Computed values

| crystal | symmetry | case | theory | remark | result | experiment |
|---|---|---|---|---|---|---|
| GdCo2SnGe | I4mm | - | PET-OMat-S (machine-learned potential) | - | atomic volume 18 Å³ per atom | - |
| cubic perovskite CaTiO3 | - | pressure: 3 GPa | PBE | - | average electron effective mass 0.54 m₀ | - |
| Au5CuSn6 | P-3m1 | -1.6% biaxial strain in the (0001) plane | PBEsol | - | density of states within about 0.4 eV of the Fermi energy 0.333 states/eV per atom; mean in-plane stress σ_∥ (positive = tensile) -2.716 GPa | - |
| Sr2TiSnO6 | I4/m | +1% uniaxial strain along [110] | rigid-ion Morse (force field) | doubtful | E_strained − E_unstrained 0.768 meV per atom; applied uniaxial stress (σ > 0 for tension) 1.904 GPa | - |
| tantalum vanadium sulfide (TaVS5) | No. 25 | shear strain of +2.25% between the [100] and [010] directions | optB88-vdW | - | density of states within about 0.2 eV of the Fermi energy 0.283 states/eV per atom; E_strained − E_unstrained 0.836 meV per atom; shear stress τ 0.484 GPa | - |
| rubidium niobium tungsten oxide (RbNbWO6) | No. 74 | - | HSE06@PBE | - | computed E_g 4.5 eV | - |
| gadolinium oxide (Gd2O3) | No. 164 | lattice fixed to that of La2O3 | MACE-MPA-0 (machine-learned potential) | - | minimum optical phonon frequency ω_min at the Γ point (imaginary modes negative) -58.60 cm-1 | - |
| tantalum vanadium selenide (TaVSe5) | No. 107 | - | PBE | doubtful: it includes the strain energy of another functional's geometry | ΔH_f -0.2 eV per atom | - |
| 3R-MoS2 | - | +2.4% strain applied along the [11-20] axis | PBE+D3(BJ) | - | mean transverse normal strain -0.554 % | - |
| T-La2CuO4 | I4/mmm | +1.2% biaxial strain in the (110) plane | PET-MAD-S 1.6 (machine-learned potential) | - | E_strained − E_unstrained 2.902 meV per atom; mean in-plane stress σ_∥ (positive = tensile) 2.839 GPa | - |
| orthorhombic SiSe2 | - | -0.5% biaxial strain parallel to (100) | r2SCAN+D3(BJ) | - | hole effective mass m_h* harmonically averaged over directions 1.299 m₀; E_strained − E_unstrained 0.292 meV per atom; mean in-plane stress σ_∥ (positive = tensile) -0.302 GPa | - |
| tungsten molybdenum oxide (WMo3O12) | No. 6 | -1% biaxial strain parallel to (001) | rev-vdW-DF2 | - | E_strained − E_unstrained 2.244 meV per atom; mean in-plane stress σ_∥ (positive = tensile) -2.775 GPa | - |
| half-Heusler YPtSb | - | -2% biaxial strain parallel to (001) | r2SCAN+SOC | - | atomic volume 23 Å³ per atom | unstrained YPtSb (F-43m): volume = 23.05 Å³/atom (diffraction) |
| beta-MnB | - | pressure: 1.5 GPa | PBEsol | - | d_max from B to its first coordination shell 1.796 Å; volumetric change -0.534 % | - |
| intermetallic ScZn2 | No. 191 | pressure: 3 GPa | r2SCAN | without LO-TO splitting | top zone-centre optical mode 236 cm-1 | - |
| intermetallic Hf2RuNi | No. 123 | - | AM05 | - | density of states within about 0.2 eV of the Fermi energy 0.694 states/eV per atom; avg. Fermi velocity v_F 4.111 10⁵ m/s | - |